Simulation summary

When S3O8 (space group P1) is calculated with r2SCAN+rVV10, the mean atomic volume is 14 Å³ per atom. When monoclinic TiBa3Ge2O9 (space group #15) is calculated with r2SCAN+rVV10, the mean atomic volume is 18 Å³ per atom. When tetragonal Mg-Ni-Be compound MgNi2Be2 (space group #139) is calculated with r2SCAN, the mean atomic volume is 12 Å³ per atom. We ran r2SCAN on Ba2IrB (space group Cmce) and found that its mean atomic volume is 30 Å³ per atom. We ran r2SCAN on Cs2Y2W3O13 (space group Cmcm) (no spin) and found that its mean atomic volume is 20 Å³ per atom. When orthorhombic CsHBr2 (space group #71) is calculated with PBE0, the mean atomic volume is 40 Å³ per atom. We ran r2SCAN on NaTcO4 (space group P4/nbm) and found that its mean atomic volume is 16 Å³ per atom. When trigonal NiLi2At6 (space group #162) is calculated with r2SCAN, the mean atomic volume is 36 Å³ per atom. We ran r2SCAN+rVV10 on trigonal BeBaSiO4 (space group #159) and found that its mean atomic volume is 13 Å³ per atom. We ran HSE06+D3 on rhombohedral thallium metavanadate (space group #148) and found that its mean atomic volume is 16 Å³ per atom. We ran r2SCAN on VFeCo (space group I4mm) and found that its mean atomic volume is 12 Å³ per atom. We ran PBE on UIr2B2C (space group I4/mmm) and found that its mean atomic volume is 12 Å³ per atom. We ran r2SCAN+rVV10 on alpha-cuprous aluminum chloride and found that its mean atomic volume is 23 Å³ per atom. Experimentally, CuAlCl4 (Pna21) has a volume of 25.06 Å³/atom (293 K, diffraction). When tetragonal lithium aluminum chloride (space group #88) is calculated with r2SCAN+rVV10, the mean atomic volume is 24 Å³ per atom. In experiments on LiAlCl4 (P21/c), the volume is 24.63 Å³/atom (diffraction). When orthorhombic Nb2NF7 (space group #46) is calculated with r2SCAN+D4, the mean atomic volume is 15 Å³ per atom. When hexagonal KAgSe (potassium silver selenide) (space group #194) is calculated with r2SCAN, the mean atomic volume is 27 Å³ per atom. As measured, KAgSe (P4/nmm) has a volume of 25.84 Å³/atom (diffraction). We ran r2SCAN on Chevrel-phase Mo6NaSe8 and found that its mean atomic volume is 21 Å³ per atom. Experiment gives Mo6NaSe8 (R-3) a volume of 20.66 Å³/atom (300 K, diffraction). We ran r2SCAN on orthorhombic CoSCl8 (space group #24) and found that its mean atomic volume is 26 Å³ per atom. We ran r2SCAN on Cr3Si-type Nb3Sb and found that its mean atomic volume is 18 Å³ per atom. Experimentally, it has a volume of 18.19 Å³/atom (diffraction). We ran r2SCAN on tetragonal RaPdH3 (radium palladium hydride) (space group #140) and found that its mean atomic volume is 14 Å³ per atom. When monoclinic MoSi2O7 (space group #5) is calculated with r2SCAN, the mean atomic volume is 16 Å³ per atom. We ran r2SCAN on cubic Ca3Co4Ge4 (calcium cobalt germanide) (space group #217) and found that its mean atomic volume is 17 Å³ per atom. We ran r2SCAN+rVV10 on tetragonal Ba-Au-Bi compound BaAu2Bi2 (space group #129) and found that its mean atomic volume is 29 Å³ per atom. We ran r2SCAN+rVV10 on rhombohedral K3SeBr (space group #161) and found that its mean atomic volume is 41 Å³ per atom. When monoclinic Li2ZnF4 (lithium zinc fluoride) (space group #12) is calculated with rev-vdW-DF2, the mean atomic volume is 12 Å³ per atom. We ran r2SCAN on Mg2RhB6 (space group C2/m) and found that its mean atomic volume is 10 Å³ per atom. When monoclinic trifluorosilanol (space group #7) is calculated with r2SCAN+rVV10, the mean atomic volume is 9 Å³ per atom. When rhombohedral Li2PdP (lithium palladium phosphide) (space group #160) is calculated with r2SCAN, the mean atomic volume is 15 Å³ per atom. When AgHg2AsBr2 (space group P21) is calculated with r2SCAN, the mean atomic volume is 30 Å³ per atom. When tetragonal La-Rh-Pd-Ga compound LaRh5Pd2Ga9 (space group #107) is calculated with r2SCAN, the mean atomic volume is 15 Å³ per atom. We ran PBEsol on hexagonal Y-Th compound YTh3 (space group #187) and found that its mean atomic volume is 31 Å³ per atom. We ran PBE on tetragonal Sr-Ni compound SrNi2 (space group #129) and found that its mean atomic volume is 21 Å³ per atom.